Simulation summary

formula & symmetry & system & theory & remark & result & experimental value \\
\hline
NaLiSO$_{4}$ & #159 & - & DFT-r2SCAN & - & volumetric mass density 2.34 g/cc; E$_{compound}$ − E$_{competing}$ phases 42 meV/atom; crystal binding energy relative to isolated atoms 4.39 eV atom⁻¹ & NaLiSO4 (hexagonal, P31c): density 2.54 g/cm³ \\
ZrNI & R-3m & temperature: 300 & Boltzmann equation in r2SCAN+rVV10 & - & average lattice thermal conductivity at 300 K from the Boltzmann transport equation with r2SCAN 11.34 W/mK & - \\
Cs$_{3}$SbSe$_{3}$ & #198 & - & r2SCAN+rVV10 & - & volume 41.9 Å³/atom & volume 42.44 Å³/atom (diffraction) \\
KLi3(NO3)4 & R32 & - & DFT-r2SCAN & - & optical dielectric constant 2.39; wavenumber of the softest optical phonon -33 cm^-1; highest Γ-point phonon frequency including LO–TO splitting 1510 cm^-1 & - \\
CaTiOF4 & P21/c & - & DFT-r2SCAN & - & volume 13.9 Å³/atom & - \\
Ca$_{4}$BiBr$_{5}$ & #65 & - & r2SCAN+rVV10 & - & volumetric mass density 3.88 g/cc; crystal binding energy relative to isolated atoms 3.84 eV atom⁻¹ & - \\
BaZn$_{2}$ & #227 & - & r2SCAN+rVV10 & - & heat of formation -0.09 eV atom⁻¹ & - \\
perovskite SmScO$_{3}$ & - & - & DFT-r2SCAN & - & static dielectric constant ε$_{0}$ 23.8 & static permittivity 24 (capacitance at room temperature) \\
Th$_{6}$C & #12 & - & r2SCAN, for the best-conducting or the mean polarisation & - & first plasmon energy E$_{p}$ (best-conducting or mean polarisation) 12.97 eV & - \\
Zr$_{4}$Te$_{3}$S & #187 & - & DFT-r2SCAN & - & volumetric mass density 7.18 g/cc; E$_{compound}$ − E$_{competing}$ phases 50 meV/atom; crystal binding energy relative to isolated atoms 5.26 eV atom⁻¹; DOS at E$_{F}$ 0.14 per eV per atom & - \\
Ta$_{2}$Ni$_{3}$S$_{8}$ & #55 & - & an independent-particle absorption spectrum (r2SCAN, shifted to HSE06's gap) & by direct transitions alone, 0.16 eV above the indirect gap & threshold energy hν for an absorption coefficient of 1 per micron 1.25 eV & - \\
Li$_{6}$BeO$_{4}$ & #227 & temperature: 300, bands: hse06, carriers: holes, doping: 19 & perturbation theory (r2SCAN) & - & optical dielectric constant (AMSET input) 2.7 & - \\
NaLiRe2N4 & P-3m1 & temperature: 300 & Boltzmann equation in PET-MAD (on a structure that the potential relaxed and DFT didn't) & - & directionally averaged lattice contribution to the thermal conductivity at 300 K (MLFF + BTE) 42.70 W/mK; maximum directional lattice thermal conductivity κ$_{lat}$ at T = 300 K (BTE with MLIP force constants) 60.10 W/mK; MLIP-BTE phonon thermal conductivity at 300 K, minimised over all directions 7.70 W/mK; ratio of maximum to minimum directional lattice thermal conductivity at 300 K from the Boltzmann transport equation with a machine learning interatomic potential 7.77; mean phonon thermal conductivity κ$_{ph}$ at 300 K for isotopically pure material (Boltzmann transport, machine-learned force field) 43.50 W/mK; MLIP-BTE average phonon linewidth normalized by frequency at 300 K 0.9 % & - \\
Sn2Sb12P7 & P-3 & - & DFT-r2SCAN & - & volume 26.6 Å³/atom & - \\
Ag$_{2}$O$_{3}$ & #43 & - & DFT-r2SCAN & - & computed lowest direct bandgap 0.89 eV & - \\
SrHfS$_{3}$ & #62 & - & r2SCAN+rVV10 & - & hole effective mass in the heaviest direction 1.65 m0; VB1–VB2 splitting at the VBM 0.24 eV; smallest splitting between the lowest and next conduction bands near the conduction band minimum 0.13 eV; smallest separation ΔE$_{min}$ to the next band for near-edge hole states 0.06 eV; magnitude of the exchange splitting of the conduction band edge 0.00 eV; abs(E$_{v}$↑ − E$_{v}$↓) 0.00 eV & - \\
BaAuSi & P-6m2 & - & r2SCAN with spin-orbit coupling & - & average spin splitting at the Fermi level (r2SCAN) 121 meV & - \\
K2TlClF4 & P4/mmm & - & DFT-r2SCAN & - & volume 17.8 Å³/atom & - \\
Sr(ClO$_{2}$)$_{2}$ & #38 & - & r2SCAN, of the electrons alone, at long wavelengths & - & refractive index 1.678; Δn 0.283 & - \\
Mg$_{2}$TaN$_{3}$ & #15 & - & DFT-r2SCAN & - & bulk elastic modulus 159 GPa & - \\
NdN & #225 & - & r2SCAN+rVV10 & - & frequency of the lowest-lying optic mode at the zone centre -182 cm^-1; highest Γ-point phonon frequency without LO–TO splitting -182 cm^-1 & - \\
AlF$_{3}$ & #214 & - & r2SCAN+rVV10 & - & magnetic moment per atom 0.00 μ_B/atom & - \\
LiCdPS$_{4}$ & #82 & - & r2SCAN, of the electrons alone, at long wavelengths & - & refractive index 2.081; Δn 0.011 & - \\
H$_{2}$O & #36 & - & r2SCAN+rVV10 & - & volumetric mass density 1.01 g/cc; E$_{compound}$ − E$_{competing}$ phases -343 meV/atom; crystal binding energy relative to isolated atoms 3.57 eV atom⁻¹ & density 0.92 g/cm³ (ice XI (orthorhombic)); H2O (ice, P63/mmc): cohesive energy 977.22 kJ/mol (270 K, enthalpy of atomisation from thermochemical data) \\
Zr$_{4}$ONCl$_{4}$ & #164 & - & vdW-DF3-opt2 & - & heat of formation -2.02 eV atom⁻¹ & - \\
BaPt$_{2}$ & #191 & - & DFT-r2SCAN & - & magnetic moment per atom 0.00 μ_B/atom & - \\
Na$_{2}$HgPb & #216 & - & DFT (LDA) & - & volume 23.3 Å³/atom & - \\
SrCdAsH & #156 & - & DFT-HSE06 & - & magnetic moment per atom 0.00 μ_B/atom & - \\
ZrGeTe$_{3}$Se & #36 & - & r2SCAN+rVV10 & - & electron DOS mass 0.97 m0; electron effective mass in the lightest direction 0.41 m0; heaviest principal electron mass 0.87 m0; interband spacing to the next-higher band at the electron band edge 0.00 eV; valence-band DOS effective mass 0.63 m0; smallest principal effective mass of holes 0.46 m0 & - \\
β-NaFeO2-type LiGaS$_{2}$ & - & - & DFT-r2SCAN & - & band gap temperature coefficient near 300 K at fixed lattice (r2SCAN phonons) -0.929 meV/K & - \\
Na$_{3}$BaTl$_{2}$ & #191 & - & DFT-PBEsol & - & heat of formation -0.17 eV atom⁻¹ & - \\
Ca3AsN & Pnma & - & DFT-HSE06 & - & volume 21.4 Å³/atom & volume 21.45 Å³/atom (diffraction) \\